Simulation summary

* WMo7N8 (space group Cm), +1.5% biaxial strain in the (010) plane: GGA-PBE computed band-gap energy 0.00 eV
* Na3Bi2 (space group C2/c), +1.2% uniaxial strain along [100]: LDA V/N 28.5 Å³ per atom
* NiPtAg6Cu8 (space group Pm), ε_biax = -2.4% in the (010) plane: GGA-PBEsol density of states within about 0.4 eV of the Fermi energy 0.386 states/eV per atom, average in-plane stress (tensile positive) -5.219 GPa
* ordered NiZnSb0.5As0.5 (space group P4mm): optB88-vdW density of states within about 0.2 eV of the Fermi energy 0.450 states/eV per atom
* BaCd2PAs (space group P4mm): r²SCAN density 5.166 g cm⁻³, average nearest-neighbor distance ⟨d_NN⟩ 2.770 Å, length of lattice vector a 4.502 Å, c 7.421 Å, mean distance d_avg of the 8 nearest atoms from the Cd site 2.971 Å
* NbV2MoS6 (space group R3), +1% biaxial strain in the (0001) plane: GGA-PBE net magnetization 0.09 μ_B/atom
* ordered TiGa0.25Al0.75 (space group Pmmm): GGA-PBE bulk modulus 115 GPa
* rock-salt argentous fluoride (space group Fm-3m): GGA-PBE density 6.684 g cm⁻³, average nearest-neighbor distance ⟨d_NN⟩ 2.507 Å, length of lattice vector a 5.014 Å, mean distance d_avg of the 6 nearest atoms from the F site 2.507 Å; vs lab value: density = 7.076 g/cm³ (rock salt (B1)), a = 4.936 Å (rock salt, 300 K, powder X-ray diffraction)
* LaBiAl2O6 (space group P42/mcm), at 4 GPa: r²SCAN m_h* (harmonic average over directions) 0.894 m₀
* ZrO2 (space group P42/nmc): PET-MAD-S 1.6 (machine-learned potential) Voigt–Reuss–Hill shear modulus 68.74 GPa, E_VRH 183.0 GPa, stiffness matrix element C11 372.1 GPa, stiffness matrix element C12 207.1 GPa, stiffness matrix element C13 57.44 GPa, stiffness matrix element C33 292.3 GPa; vs lab value: Young's modulus = 210 GPa (tetragonal, ceramic, Y2O3-stabilised (Y-TZP)); ZrO2 (monoclinic, P21/c): shear modulus = 97 GPa (polycrystal, extrapolated to zero porosity)
* TaWS2Se2 (space group P3m1), +2.4% strain along [1-100], no Poisson relaxation: LDA computed band-gap energy 0.00 eV
* ordered MoS0.5Se1.5, nanosheet, +0.75% in-plane biaxial strain: GGA-PBE (remark: doubtful) E_vac − E_CBM 4.31 eV
* GaAs (space group P63/mmc): LDA density of states within about 0.2 eV of the Fermi energy 0.431 states/eV per atom, ⟨v_F⟩ 8.620 10⁵ m/s
* Th3In5 (space group Cmcm): GGA-PBEsol formation energy -0.39 eV/atom
* ordered Sc0.5Ga0.5N (space group C2/m): GGA-PBE V/N 10.7 Å³ per atom
* B2 AlPd, ε_[110] = +0.8%, uniaxial: GGA-PBEsol computed band-gap energy 0.00 eV